Calculated properties

At the DFT (PBE) level, hafnium germanate in Cmmm (on the lattice of HfSnO4) (remark: doubtful) shows a static k value of 61.7.
According to DFT-LDA, SnSi2 in Fm-3m has a cell volume per atom of 22.0 Å3/atom.
At the DFT (PBEsol) level, a two-dimensional crystal of CdPSe₃ shows a lattice parameter along the a axis of 6.468 Å, a mean nearest-neighbour distance of 2.318 Å, a vertical distance between the top and bottom atoms of 3.533 Å, a minimum distance from Cd to its nearest neighbors of 2.785 Å and a longest Cd–neighbour distance in the first coordination sphere of 2.841 Å.
According to PBEsol+D3, Be₃Cd₃SSe₅ in P3m1 has a CBM effective mass of 0.15 m_e.
According to DFT (PBE), TlLi₃Te₃ in Pm3̄m (+0.5% biaxial strain in the (111) plane) has a computed energy band gap of 0.00 eV.
At the DFT (PBEsol) level, indium oxide fluoride in Fddd (+2.25% shear strain between [100] and [010]) shows a computed min. direct gap of 1.439 eV.
As measured, LiBr (Fm-3m) has a band gap of 7.9 eV. At the GLLB-SC level, wurtzite lithium bromide in P6₃mc shows a computed energy band gap of 8.52 eV.
At the hybrid DFT (HSE06) level, SrCaTi2O6 in I-42m (-1.2% biaxial strain in the (001) plane) shows a computed energy band gap of 3.70 eV.
According to revTPSS, Ba₂PCl in R3̄m (+1.5% biaxial strain in the (10-10) plane) has a computed energy band gap of 1.13 eV.
According to GW (G0W0 from PBE), SnHfO₄ in Cmmm (-0.5% biaxial strain in the (001) plane) has a computed energy band gap of 3.97 eV.
According to DFT (PBE), SnCu₄SiO₈ in P2/m (+3% biaxial strain in the (001) plane) has a total energy per atom referenced to zero strain of 10.91 meV atom⁻¹ and a mean in-plane stress (negative in compression) of 5.122 GPa.
At the RPBE+D3 level, GaCuAsCl in R3m shows a ⟨vF⟩ of 3.773 10⁵ m/s.
When TiO2 (TiO2(B)) is measured, the band gap is 3.0 eV (n-type). At the DFT (PBE) level, titanium(IV) oxide in P4₂/mnm (on the lattice of SnO2) shows a computed energy band gap of 1.50 eV.
According to CHGNet 0.3.0 (machine-learned potential), hafnium titanate in I4̄m2 (+1% biaxial strain in the (110) plane) has a cell volume per atom of 13.1 Å3/atom.
According to DFT (PBEsol), Zn₄Hg₄S₃Te₅ in P3m1 (+3.6% uniaxial strain along [1-100]) has a mean strain normal to the load axis of -1.162 %.
At the LDA+U level, AgLi₃O₃ in P4₂/mnm shows an elastic stiffness coefficient c33 of 133.7 GPa, an elastic stiffness coefficient c44 of 30.59 GPa, a polycrystalline Poisson's ratio ν (Hill average) of 0.317, a longitudinal sound velocity vl (polycrystalline) of 5.434 km s⁻¹, a S-wave velocity of the polycrystalline material of 2.812 km s⁻¹ and a Debye temperature ΘD from the average sound velocity of 432.8 K.
At the B3LYP level, Cu2CN2 in I4/mmm (-2.25% biaxial strain in the (100) plane, other dimensions held) shows a computed energy band gap of 2.09 eV.
When unstrained K2GeAs2 (Ibam) is measured, the volume is 30.58 Å³/atom (diffraction). According to MACE-MPA-0 (machine-learned potential), K2GeAs2 in Ibam (+1% biaxial strain in the (001) plane) has a cell volume per atom of 31.9 Å3/atom.
At the PBE+U level, Fe₂BaC₂O₇ in Cmcm shows a cell volume per atom of 14.4 Å3/atom.
According to DFT (PBEsol), Cd2Zn6S5Se3 in P3m1 (+1.5% biaxial strain in the (11-20) plane, other dimensions held) has a mh* (harmonic average over directions) of 0.354 m_e, a total energy per atom referenced to zero strain of 4.249 meV atom⁻¹ and a mean in-plane stress (negative in compression) of 2.257 GPa.
According to MACE-MPA-0 (machine-learned potential), Ga₆La in P4/nbm has a cell volume per atom of 20.5 Å3/atom.
Measurements on Si0.5Ge0.5 (diamond-type random alloy, Fd-3m) find a highest zone-centre phonon of 490 cm⁻¹ (film, 300 K, Raman scattering). According to Tersoff (force field), zinc blende SiGe in F4̄3m (+1% biaxial strain in the (001) plane, other dimensions held) (remark: without LO-TO splitting) has a maximum zone-center phonon frequency (no LO-TO splitting) of 438 1/cm.
According to PET-OMAD-S+D3(BJ) (machine-learned potential), W₂InCuO₈ in P2 (+1% uniaxial strain along [001]) has a total energy per atom referenced to zero strain of 0.622 meV atom⁻¹ and a tension-positive uniaxial stress of 1.742 GPa.
According to DFT (PBEsol), NbTaO₅ in Pm (+3% biaxial strain in the (001) plane) has a mean in-plane stress (negative in compression) of 13.21 GPa.